trigonal Zn7SrO8 in No. 156
functional: HSE06
magnetic moment: 0.00 Bohr magnetons per atom

orthorhombic magnesium heptaboride in No. 74, B-site Mo
functional: the study of a defect (r2SCAN, along one configuration coordinate)
full width at half-maximum (FWHM) of the defect-related PL band at 300 K: 0.29 eV
Huang–Rhys parameter S of the defect center: 3.6

monoclinic Bi4P3Te in No. 6
functional: r2SCAN+rVV10
volume per atom: 27.8 Å^3/atom

Dy3In5O12 in Ia-3d
functional: derived from HSE06+D3, and from the study of self-trapping (r2SCAN, with the carrier's self-interaction removed), with any spin-orbit correction
remark: 4f levels left out
theoretical conduction band minimum relative to the small hole polaron level, with any spin-orbit correction to Eg: 2.09 eV

tetragonal ZnCd2MgTe4 in No. 82, neutral Cd-site vacancy, Cd-rich
functional: r2SCAN+rVV10
formation energy: 3.08 eV

ZrGeTe4 in Cmc21
functional: r2SCAN+D4
volume per atom: 30.4 Å^3/atom
measured: volume = 29.04 Å³/atom (150 K, diffraction)

rhombohedral VIn3O6 in No. 148
functional: r2SCAN
volume per atom: 12.4 Å^3/atom

orthorhombic calcium manganite
functional: r2SCAN
modulus of rigidity: 114 GPa
modulus of elasticity: 288 GPa

triclinic Al3Sr3N5 in No. 2
functional: HSE06
volume per atom: 14.6 Å^3/atom

rock-salt SrO in Fm-3m
functional: HSE06 with spin-orbit coupling where it matters, over all directions
CBM effective mass: 0.52 m0
measured: electron mass = 0.77 m_e (polaron, Hall mobility)

orthorhombic NbAg3Te2Se2 in No. 35
functional: r2SCAN+rVV10
volume per atom: 30.2 Å^3/atom

monoclinic Nb2TiZnO8 in No. 3
functional: r2SCAN
volume per atom: 11.0 Å^3/atom

NiGa2 in Fm-3m
functional: r2SCAN
magnetic moment: 0.00 Bohr magnetons per atom

orthorhombic Pt2ScSi in No. 63, (130) surface plane
functional: RPBE
oxygen adsorption energy calculated with the RPBE functional: -1.31 eV

monoclinic CdCu2SiTe3Se in No. 8
functional: r2SCAN+rVV10
magnetic moment: 0.00 Bohr magnetons per atom

CaMgPt2P2 in Pmc21
functional: r2SCAN
volume per atom: 18.3 Å^3/atom

orthorhombic potassium monophosphide in No. 19
functional: HSE06
theoretical minimum direct energy gap: 1.82 eV

rhombohedral Sn2MnZnO6 in No. 146
functional: r2SCAN
magnetic moment: 0.00 Bohr magnetons per atom

hexagonal TaScN2 in No. 194
functional: r2SCAN+rVV10
volume per atom: 10.7 Å^3/atom

hexagonal OsRu3 in No. 194, (30-31) surface plane
functional: r2SCAN
electron work function: 4.94 eV

tetragonal Pd4Ca2As3 in No. 119
functional: r2SCAN, harmonic
r2SCAN wavenumber of the lowest Γ-point optical phonon (negative when imaginary): 50 cm^-1
maximum Γ-point phonon frequency ω_max (r²SCAN, no non-analytic term correction): 277 cm^-1
r2SCAN frequency of the softest cell-doubling mode (imaginary shown as negative): 25 cm^-1
largest-magnitude imaginary frequency in the r2SCAN phonon spectrum (shown as negative, 0 if none): 0 cm^-1
max. phonon freq. (r2SCAN): 277 cm^-1
average phonon frequency (r2SCAN): 142 cm^-1

orthorhombic Sr11Sb10 in No. 71
functional: r2SCAN+rVV10
mean energy for a set of vacant lattice sites: 0.54 eV

tetragonal Ag6RbTe2 in No. 123, (001) surface plane
functional: r2SCAN+rVV10
surface energy per unit area: 0.37 J/m²

perovskite samarium scandate, (100) surface plane
functional: r2SCAN
surface energy per unit area: 1.39 J/m²

orthorhombic Zr3MgN in No. 31
functional: r2SCAN
theoretical bandgap: 0.00 eV

La2Ru12P7 in P-6
functional: r2SCAN
volume per atom: 14.6 Å^3/atom

trigonal La2KTe3 in No. 164
functional: r2SCAN+rVV10
theoretical bandgap: 0.00 eV

tetragonal La5Sb4S in No. 87
functional: the RPA on formation and cohesion (on r2SCAN's orbitals)
RPA energy of formation ΔEf: -1.56 eV/atom

rhombohedral Hf15MnZn16O48 in No. 146
functional: r2SCAN
formation energy: -2.80 eV/atom

monoclinic Zr3Sc2N4 in No. 12
functional: r2SCAN
ρ: 5.87 g/cc
energy above the convex hull of competing phases: 58 meV/atom
atomization energy per atom: 6.75 eV/atom
N(EF): 0.31 per eV per atom

tetragonal InPd7Ge2 in No. 139, (105) surface plane
functional: r2SCAN
electron work function: 4.47 eV

Zr2Si in I4/mcm, (211) surface
functional: r2SCAN+rVV10
electron work function: 4.08 eV